DFT results

HSE06 hybrid DFT run on GaAl2PAs2 (space group P3m1, #156), +1.5% biaxial strain in the (0001) plane, indexed on the ordered cell finished: theoretical max. energy gap near EF = 1.703 eV, theoretical energy of the lowest unoccupied state relative to the highest occupied state = 1.703 eV
HSE06@PBE run on BaCd2P2 (space group P-3m1, #164) finished: theoretical max. energy gap near EF = 1.501 eV, theoretical energy of the lowest unoccupied state relative to the highest occupied state = 1.501 eV; vs measured: band gap 1.51 eV (extrapolated with Varshni's formula, for 0 K, by photoluminescence)